Calculated properties

[r2SCAN meta-GGA] tetragonal V2FeIr9 (P4/mmm): Fe quadrupolar asymmetry parameter ηQ = 0.22
[r2SCAN meta-GGA] tetragonal NaEuCu2F8 (I422): one-dimensional rms displacement of Na atoms at 298 K = 0.117 Å, one-dimensional rms displacement of Eu atoms at 298 K = 0.080 Å, one-dimensional rms displacement of Cu atoms at 298 K = 0.094 Å, one-dimensional rms displacement of F atoms at 298 K = 0.119 Å
[r2SCAN meta-GGA] orthorhombic AuZn4Ga (Imma), 197Au Mössbauer spectroscopy: quadrupole splitting ΔEQ of Au = -2.18 mm/s, EFG tensor eigenvalue Vzz for Au = -20.5 ×10²¹ V/m², Au quadrupolar asymmetry parameter ηQ = 0.03
[r2SCAN meta-GGA] orthorhombic La2AgAu (Pmn21), 197Au Mössbauer spectroscopy: quadrupole splitting ΔEQ of Au = -1.74 mm/s, EFG tensor eigenvalue Vzz for Au = -15.4 ×10²¹ V/m², Au quadrupolar asymmetry parameter ηQ = 0.66
[r²SCAN with HSE06 band edges] rhombohedral Si5O(PO4)6 (silicon oxide phosphate) (R-3), Nb_Si, 6c lattice site at (0, 0, 0.18) in reduced coordinates: (+1/0) charge transition level above the VBM = 4.20 eV, (+1/0) charge transition level below the CBM = 3.64 eV, (0/-1) charge transition level above the VBM = 5.77 eV, (0/-1) charge transition level below the CBM = 2.07 eV, (-1/-2) charge transition level above the VBM = 5.94 eV, (-1/-2) charge transition level below the CBM = 1.90 eV
[r2SCAN meta-GGA] Cs3Ca2HgF9 (P-3m1): EFG tensor eigenvalue Vzz for Hg = -0.63 ×10²¹ V/m², Hg quadrupolar asymmetry parameter ηQ = 0.00, Hg NQCC (absolute value) = 5.93 MHz, highest-frequency Hg NQR line = 2.97 MHz
[r²SCAN + spin-orbit coupling] hexagonal TaCoIr (P63/mmc): cobalt orbital moment m_orb for S ∥ c = 0.009 μ_B
[r²SCAN+rVV10] tetragonal CsLiTe2 (I-42d): enthalpy of formation = -0.9 eV per atom
[r²SCAN+rVV10] monoclinic PtAu2F6 (P21/c): EFG tensor eigenvalue Vzz for Au = 7.68 ×10²¹ V/m², Au quadrupolar asymmetry parameter ηQ = 0.61, Au NQCC (absolute value) = 102 MHz, highest-frequency Au NQR line = 53.8 MHz
[r2SCAN meta-GGA] orthorhombic Sc8Ru2Al (Imm2): elastic stiffness constant C44 = 8.8 GPa
[r2SCAN meta-GGA] orthorhombic Sr2NiAuSn4 (Amm2): Au NQCC (absolute value) = 84.6 MHz, highest-frequency Au NQR line = 43.5 MHz
[r2SCAN meta-GGA] tetragonal Ru2PdPt3 (P4/mmm): Weiss constant θ = 83 K
[r2SCAN meta-GGA] Er2HfS5 (Pnma): effective mass of the hole polaron = 0.77 m0
[HSE06 hybrid DFT] MgV0.25Al1.75O4 (Fd-3m), substitutionally disordered alloy: computed bandgap energy = 3.3 eV
[B3LYP] monoclinic perovskite bismuth manganite (C2/c): computed lowest direct bandgap = 2.67 eV [experimental value: band gap = 0.9 eV (monoclinic distorted perovskite, powder, soft X-ray emission and absorption)]
[r²SCAN with HSE06 band edges] triclinic Lu4Zr3O12 (P1), Cl_O, 1a site at x = 0.47, y = 0.63, z = 0.18, growth conditions giving the lowest defect formation energy: energy of defect formation with the Fermi level at the gap centre = 0.89 eV